Computed values

Mg<sub>5</sub>S<sub>3</sub>Se<sub>2</sub> (space group No. 8), biaxially strained by -1.2% in the (001) plane / r²SCAN / static dielectric constant: 6.4
KSbTe<sub>2</sub> (space group No. 166) / PBEsol (remark: doubtful) / static dielectric constant: 36.7
CsIrS2 (space group #160) / r²SCAN / static dielectric constant: 10.4
Na2BeGeSe2S2 (space group C2) / r²SCAN / static dielectric constant: 8.9
ScYLi<sub>2</sub>SeS<sub>3</sub> (space group No. 6) / PBEsol / static dielectric constant: 20.3
CdGa<sub>2</sub>O<sub>4</sub> (cadmium gallium oxide) (space group No. 227), using the CdIn<sub>2</sub>O<sub>4</sub> cell parameters / r²SCAN / static dielectric constant: 27.4
Zn4InGaO7 (space group P63/mmc), +2% uniaxial strain along [1-100] / r²SCAN / static dielectric constant: 10.3
YNbO4 (space group P2/c) / r2SCAN+D3(BJ) / static dielectric constant: 16.3
RbAg<sub>3</sub>Te<sub>2</sub> (rubidium silver telluride) (space group No. 164) / PBEsol / static dielectric constant: 8.1
RbKS<sub>5</sub> (rubidium potassium sulfide) (space group No. 8), 3 GPa / PBEsol (remark: doubtful) / static dielectric constant: 6.7
PdNaO<sub>6</sub>Br (space group No. 149) / LDA / static dielectric constant: 9.2
Zn<sub>3</sub>CaBa<sub>2</sub>O<sub>3</sub>S<sub>3</sub> (space group No. 146), biaxially strained by -1.5% in the (0001) plane / PBEsol / static dielectric constant: 11.6
Pt<sub>2</sub>Cs<sub>4</sub>S<sub>2</sub>TeSe (space group No. 8), 8 GPa / r²SCAN / static dielectric constant: 8.4
Na<sub>2</sub>LiSe<sub>3</sub> (sodium lithium selenide) (space group No. 8) / r²SCAN / static dielectric constant: 9.7
BaYAgS3 (space group Cmcm) / PBEsol / static dielectric constant: 16.5
FrAlTe<sub>2</sub> (francium aluminum telluride) (space group No. 194) / r²SCAN / static dielectric constant: 14.5
CaHgF<sub>4</sub> (calcium mercury fluoride) (space group No. 123) / PBEsol / static dielectric constant: 9.4
NaLiHfF<sub>6</sub> (sodium lithium hafnium fluoride) (space group No. 149) / PBEsol / static dielectric constant: 8.8
Ca2MgTe3 (space group Immm) / PBEsol / static dielectric constant: 21.1
LiZn<sub>2</sub>ScSe<sub>4</sub> (lithium zinc scandium selenide) (space group No. 121), 1.5 GPa / r²SCAN / static dielectric constant: 8.7
RbTaF<sub>6</sub> (rubidium tantalum fluoride) (space group No. 225), uniaxially strained by +2% along [001] / r2SCAN+D3(BJ)-ATM / static dielectric constant: 3.5
Ca<sub>5</sub>Se<sub>4</sub>Te (space group No. 87), biaxially strained by -3% in the (001) plane / r2SCAN+D3(BJ)-ATM / static dielectric constant: 10.9
K<sub>2</sub>GaF<sub>5</sub> (potassium gallium fluoride) (space group No. 123), using the K<sub>2</sub>AlF<sub>5</sub> cell parameters / r²SCAN / static dielectric constant: 5.1
LaTeO<sub>3</sub>F (space group No. 2), uniaxially strained by -0.5% along [100] / r²SCAN / static dielectric constant: 8.9
SnNa<sub>2</sub>TeO<sub>6</sub> (space group No. 146), [0001] axis strained by +2%, remaining dimensions unchanged / r²SCAN / static dielectric constant: 7.6
ScAgF<sub>4</sub> (scandium silver fluoride) (space group No. 123) / r2SCAN+D3(BJ)-ATM / static dielectric constant: 12.3
RuTeSe (space group No. 31) / PBEsol (remark: doubtful) / static dielectric constant: 27.0
CuAlS2 (space group R-3m) / r²SCAN / static dielectric constant: 9.3 [experiment: CuAlS2 (I-42d): static permittivity = 7.78 (average over crystal directions)]
cristobalite-type GeO<sub>2</sub> (space group No. 92), biaxially strained by +1% in the (110) plane / r2SCAN+D3(BJ)-ATM / static dielectric constant: 5.4 [experiment: unstrained GeO2 (phase not stated): static permittivity = 7.44 (in the basal plane, 298 K, infrared)]
Rb<sub>2</sub>LaScS<sub>4</sub> (rubidium lanthanum scandium sulfide) (space group No. 164) / r²SCAN / static dielectric constant: 14.7
AgAlSiSe4 (space group I-4), -1% uniaxial strain along [001] / PBEsol / static dielectric constant: 9.8
Mg<sub>2</sub>TiO<sub>4</sub> (magnesium titanium oxide) (space group No. 164), +1.5% [1-100]/[0001] shear strain / PBEsol / static dielectric constant: 9.9 [experiment: unstrained Mg2TiO4 (Fd-3m): static permittivity = 14 (ceramic)]